We ran r²SCAN+rVV10 on BaSiSe3 (C2/m, #12) and found that its E_f is -1.3 eV per atom.

When Li4Fe3AlO8 (P-4m2, #115) is calculated with r²SCAN+U, the E_f is -2.2 eV per atom.

When antifluorite dilithium sulfide (Fm-3m, #225) is calculated with r2SCAN, the E_f is -1.5 eV per atom. In experiments on it, the formation enthalpy is -441.4 kJ/mol (298 K).

We ran r²SCAN+U on Zn3Ni2Mn4O12 (C2/c, #15) and found that its E_f is -1.8 eV per atom.

We ran r2SCAN on Heusler Ni2VGa and found that its E_f is -0.3 eV per atom.

We ran r2SCAN on LiSb3O4Cl2 (Amm2) and found that its E_f is -1.5 eV per atom.

When Fe3GaSi2 (P6/mmm) is calculated with r²SCAN+rVV10, the E_f is -0.2 eV per atom.

We ran r2SCAN on CaBPO5 (P3121) and found that its E_f is -2.9 eV per atom.

We ran r2SCAN on TiMn (Pm-3m, #221) (nonmagnetic calculation) and found that its E_f is 0.0 eV per atom.

We ran optB86b-vdW on MgHf (P4/nmm, #129) and found that its E_f is 0.0 eV per atom.

When CuCrO4 (Cmcm) is calculated with r²SCAN+U+rVV10, the E_f is -1.3 eV per atom.

We ran r2SCAN on Heusler Cu2HfAl (Fm-3m, #225) and found that its E_f is -0.4 eV per atom.

We ran r2SCAN on Ba3Sb2P (P-62m) and found that its E_f is -1.2 eV per atom.

When diantimony pentaselenide (Fdd2, #43) is calculated with r²SCAN+rVV10, the E_f is -0.1 eV per atom.

We ran r2SCAN on monoclinic dimagnesium nickel tetrahydride and found that its E_f is -0.3 eV per atom.

We ran r2SCAN on Hf3MoZn2 (Cmmm, #65) and found that its E_f is -0.2 eV per atom.